DFT (PBEsol) gives Ruddlesden-Popper Sr2SnO4 in I4/mmm (remark: without LO-TO splitting) a highest zone-center phonon frequency of 698 cm⁻¹.

DFT (r2SCAN) gives C7 Nb1 Ta6 in #71 (under biaxial strain of -1% in the (010) plane) a volume of 11 Å³ per atom.

DFT (PBEsol) predicts that O10 Ta3 V1 in #6 (using the Ta3NbO10 cell parameters) has a hole mass (harmonic mean over directions) of 2.972 m_e.

DFT (PBE) predicts that Li2TaOsO6 in R3 (+2.4% biaxial strain in the (0001) plane) has a computed band gap of 0.0 eV.

rev-vdW-DF2 predicts that a 2D slab of Bi4 Ge1 Sn1 Te8 (+0.75% in-plane uniaxial strain perpendicular to the shortest lattice vector) has an ionization potential of 5.1 eV.

rVV10+U gives Cd2 Mg1 S5 Zn2 in #160 (P = 6 GPa) a mean electron effective mass of 0.18 electron masses.

DFT (PBE) predicts that w-BN in #186 (under biaxial strain of -1.2% in the (0001) plane) has a volume of 6 Å³ per atom. Measurements on unstrained BN (F-43m) find a volume of 5.91 Å³/atom (diffraction).

SevenNet-l3i5 (machine-learned potential) predicts that O4 Sc1 Ta1 in #115 has a volume of 11 Å³ per atom.

DFT (r2SCAN) predicts that stage-1 RbC8 (uniaxial strain ∥ [010]: +1.2%) has an energy relative to the unstrained cell of 3.288 meV/atom and a uniaxial stress, positive in tension of 6.832 GPa.

DFT (PBE) predicts that ordered Ge0.5Si0.5O2 in #216 has a volume of 19 Å³ per atom.

DFT (r2SCAN) gives ordered MgSe0.25Te0.75 in #6 a computed smallest direct gap of 2.706 eV.

SevenNet-l3i5 (machine-learned potential) predicts that RbW2O6 in Fm-3m (-3% biaxial strain in the (001) plane) has an energy relative to the unstrained cell of 43.46 meV/atom and a mean in-plane stress, positive in tension of -18.32 GPa.